When SnSSe (C2/m) (-1.5% axial strain in the [010] direction) is calculated with PBE+D3(BJ), the strain energy per atom is 1.769 meV per atom and the σ (uniaxial, tension positive) is -1.574 GPa.

We ran GGA-PBEsol on Ba2ZrOsO6 (Fm-3m) (at 1.5 GPa) and found that its computed energy band gap is 0.00 eV.

When BaCo₃Ir₄O₁₂ (Im3̄) is calculated with PBE+U, the magnetization M is 0.26 Bohr magnetons per atom.

When ordered WS₀.₇₅Se₁.₂₅ (P3m1) is calculated with r2SCAN+D3(BJ), the average electron effective mass is 0.41 m₀.

When NbTi₂MoN₄ (P4/mmm) (lattice fixed to that of HfTi₂MoN₄) is calculated with GGA-PBE, the average DOS within approximately ±0.2 eV of the Fermi level is 0.564 states/eV per atom.

We ran MACE-MPA-0 (machine-learned potential) on InB5N6 (P3m1) and found that its Hill-averaged shear modulus GH is 150.9 GPa, its polycrystalline Young's modulus (Hill) is 375.1 GPa, its C11 is 554.6 GPa, its C12 is 116.0 GPa, its C13 is 112.2 GPa and its C33 is 414.0 GPa.

We ran GGA-PBE on ordered Si₂.₅Ge₀.₅N₄ (Pm) (biaxially strained by -1.5% in the (001) plane) and found that its hole eff. mass (directional harmonic avg.) is 1.194 m₀, its strain energy per atom is 6.922 meV per atom and its average of the two in-plane principal stresses (tension taken as positive) is -6.739 GPa.

We ran GW (G₀W₀@PBE) on anatase hafnium oxide and found that its computed energy band gap is 6.35 eV. In experiments on HfO2 (phase not stated), the band gap is 5.6 eV (approximate, gate dielectric).

When a two-dimensional structure of gallium(II) sulfide (GaS) (uniaxial strain of -0.75% in the sheet plane, transverse to the shortest primitive vector) is calculated with HSE06@PBE, the electron affinity is 3.49 eV.

We ran GGA-PBEsol on mercury sulfide (HgS) (P6₃mc) (initially P63mc, polymorph 1) and found that its cell volume per atom is 25.5 Å³ per atom. In the lab, HgS (F-43m) shows a volume of 25.05 Å³/atom (diffraction).

When CdI2-type platinum diselenide is calculated with DFT-LDA, the average DOS within approximately ±0.2 eV of the Fermi level is 0.260 states/eV per atom.

When Cr₃MoN₂ (Imm2) is calculated with GGA-PBEsol (remark: doubtful: it includes the strain energy of another functional's geometry), the formation enthalpy is -0.44 eV per atom.

We ran r2SCAN+D3(BJ) on CuIn (R-3m) (remark: doubtful: it includes the strain energy of another functional's geometry) and found that its energy per atom referenced to the P3m1 structure is -56.75 meV per atom.

When In₃GaSe₂S₂ (P3m1) is calculated with DFT-LDA, the computed energy band gap is 0.42 eV.

We ran GGA-PBE on tetragonal barium titanate ((100)-plane biaxial strain: +1.5%, cell clamped out of plane) and found that its computed Eg (direct) is 2.318 eV. In the lab, unstrained BaTiO3 (P4mm) shows a smallest direct gap of 3.05 eV (298 K, optical absorption).

When titanium dioxide (TiO₂) (P3₁21) (-1.5% axial strain in the [0001] direction) is calculated with MACE-MPA-0 (machine-learned potential), the strain energy per atom is 0.612 meV per atom and the σ (uniaxial, tension positive) is -0.657 GPa.

When In₂GaAl₃Sb₆ (Cm) is calculated with GGA-PBE (remark: doubtful: the gap is so narrow that the bands may be inverted), the average electron effective mass is 0.02 m₀.

When In₇Te₁₀ (R32) is calculated with PET-OMat-S (machine-learned potential), the formation enthalpy is -0.33 eV per atom.

We ran MACE-MPA-0+D3(BJ) (machine-learned potential) on Ba₃Hf₂SnO₉ (P4/mmm) (remark: without LO-TO splitting) and found that its highest optical phonon frequency at Γ is 726 cm-1.

When Pu2C3-type lanthanum sesquicarbide (biaxially strained by -0.8% in the (001) plane) is calculated with r²SCAN, the average DOS within approximately ±0.4 eV of the Fermi level is 0.622 states/eV per atom.

We ran PET-OMat-S (machine-learned potential) on Si₆GeC₅ (P31m) (biaxially strained by -1% in the (0001) plane) and found that its cell volume per atom is 11.7 Å³ per atom.

We ran HSE on Pb₄SnSe₅ (I4/mmm) and found that its computed Eg (direct) is 0.503 eV.

When niobium (Nb) (Fm3̄m) is calculated with revPBE, the cell volume per atom is 19.0 Å³ per atom. Experiment gives Nb (Im-3m) a volume of 18.07 Å³/atom (diffraction).

When TiTaC (P3m1) (lattice fixed to that of TiMoC) is calculated with RPBE, the average DOS within approximately ±0.2 eV of the Fermi level is 0.843 states/eV per atom and the mean magnitude of the group velocity on the Fermi surface is 2.980 10⁵ m/s.